Calculated properties

According to hybrid DFT (HSE06), Cs3AlF6 in I4/mmm has a volume of 20.9 Å³ per atom. As measured, Cs3AlF6 (Fm-3m) has a volume of 20.26 Å³/atom (diffraction). At the PET-OMat-S (machine-learned potential) level, Fe2Co7 in P-62m shows a volume of 11.0 Å³ per atom. According to DFT (PBEsol), LaIn2BiSe4 in P2/m (+1.2% biaxial strain in the (010) plane) has a volume of 29.6 Å³ per atom. According to PET-OMat-S (machine-learned potential), Cu3Pb in R-3m has a volume of 15.9 Å³ per atom. According to hybrid DFT (HSE06), Ba2AlNbO6 in Fm-3m (-1% biaxial strain parallel to (111)) has a volume of 12.4 Å³ per atom. At the DFT (PBEsol) level, Pb3Ge2O7 in R-3c shows a volume of 17.1 Å³ per atom. At the DFT (r2SCAN) level, ZrNbSi2Bi2 in P4mm ([001] axis strained uniaxially by -2.4%) shows a volume of 20.3 Å³ per atom. At the DFT (r2SCAN) level, BaSr2S3 in Immm shows a volume of 29.5 Å³ per atom. According to PET-OMat-S (machine-learned potential), MgCu2GeSe4 in I-4 has a volume of 23.3 Å³ per atom. At the Stillinger-Weber (force field) level, Hg7Se6Te in R3m (at 1 GPa) shows a volume of 28.3 Å³ per atom. At the PET-OMat-S (machine-learned potential) level, Mg3Lu4Al in P4/mmm (+2.4% biaxial strain parallel to (001)) shows a volume of 25.2 Å³ per atom. According to DFT (PBEsol), La3Cu2Li4 in C2/m has a volume of 23.8 Å³ per atom. At the HSE06+D3 level, AlBiSe in P2_1/m shows a volume of 30.4 Å³ per atom. At the r2SCAN+D3(BJ) level, Y2CAt2 in P-3m1 shows a volume of 28.3 Å³ per atom. At the DFT (PBEsol) level, Ba2AgCu4Sb3 in P-4m2 shows a volume of 22.0 Å³ per atom. According to HSEsol+SOC, HfPd2In in P4/mmm (-0.8% biaxial strain in the (001) plane) has a volume of 17.5 Å³ per atom. At the SevenNet-l3i5 (machine-learned potential) level, SrMnZn3 in Pm-3m (remark: not the ground state) shows a volume of 21.8 Å³ per atom. According to hybrid DFT (HSE06), K5AuAs2 in R-3m has a volume of 32.5 Å³ per atom. Experiment gives K5AuAs2 (P63/mmc) a volume of 34.15 Å³/atom (diffraction). At the PET-OMat-S (machine-learned potential) level, NbCoAl5 in P4/mmm shows a volume of 15.5 Å³ per atom. According to PET-OMAD-S (machine-learned potential), NiTaNb2W4 in C2/m (-3% biaxial strain parallel to (001)) has a volume of 15.3 Å³ per atom. According to DFT (r2SCAN), Ga4NAs2P in R3m (pressurized to 2.5 GPa) has a volume of 18.7 Å³ per atom. At the DFT (r2SCAN) level, Ti4CrC2N3 in I4mm (remark: not the ground state; doubtful) shows a volume of 9.6 Å³ per atom. At the DFT (PBEsol) level, WRu3 in Imm2 shows a volume of 13.9 Å³ per atom. At the DFT (r2SCAN) level, L12-ordered Fe3Pt ([110] axis strained uniaxially by +4.5%) shows a volume of 13.0 Å³ per atom. As measured, unstrained Fe3Pt (Pm-3m) has a volume of 12.97 Å³/atom (diffraction). According to hybrid DFT (HSE06), Hf5C4N in R-3m has a volume of 12.3 Å³ per atom. At the r2SCAN+D3(BJ) level, C7H8O2Te in P-1 shows a volume of 10.6 Å³ per atom. At the DFT (LDA) level, PbCd2SnS4 in Pmmm shows a volume of 21.6 Å³ per atom. According to GFN1-xTB (tight binding), Pb3SnSe2Te2 in P4/mmm ([110] axis strained uniaxially by +0.75%) has a volume of 27.3 Å³ per atom. According to DFT (r2SCAN), Mg2Si2SbPAs2 in P1 has a volume of 24.2 Å³ per atom. According to DFT (PBEsol), GaBSbAs in Pmm2 has a volume of 20.3 Å³ per atom. At the r2SCAN+rVV10 level, Al3Ni4 in I4/mmm shows a volume of 11.8 Å³ per atom. At the PET-MAD-S 1.6+D3(BJ) (machine-learned potential) level, orthorhombic I in Cmce shows a volume of 40.4 Å³ per atom. In the lab, it shows a volume of 41.15 Å³/atom (100 K, diffraction).